DFT results

Measurements on Yb2Ti2O7 (Fd-3m) find an ordered moment of 0.95 μB (for Yb, at 0.06 K, by neutron diffraction, on a powder). pyrochlore Yb$_2$Ti$_2$O$_7$ was studied in vdW-DF2, where its Yb spin magnetic moment m$_s$ equals 0.78 μB. Within PBE0, LiYbW$_2$O$_8$ [P2/c] is found to have an Yb spin magnetic moment m$_s$ of 0.99 μB. When YbP (Fm-3m) is measured, the ordered moment is 0.79 μB (for Yb). rock salt YbP was studied in optB86b-vdW, where its Yb spin magnetic moment m$_s$ equals 0.00 μB. Within rVV10, zircon-type YbPO$_4$ is found to have an Yb spin magnetic moment m$_s$ of 0.84 μB. Within SCAN, zircon-type YbVO$_4$ is found to have an Yb spin magnetic moment m$_s$ of 0.96 μB. Yb$_2$CdS$_4$ thiospinel was studied in BEEF-vdW, where its Yb spin magnetic moment m$_s$ equals 0.45 μB. perovskite YbFeO$_3$ was studied in r2SCAN+D3, where its Yb spin magnetic moment m$_s$ equals 0.90 μB and its Fe spin magnetic moment m$_s$ equals 3.75 μB. As measured, YbAs (Fm-3m) has an ordered moment of 0.82 μB (for Yb). Within PBEsol, rock salt YbAs is found to have an Yb spin magnetic moment m$_s$ of 0.00 μB. Within RPBE, green phase BaYb$_2$CuO$_5$ is found to have an Yb spin magnetic moment m$_s$ of 0.70 μB and a Cu spin magnetic moment m$_s$ of 0.28 μB.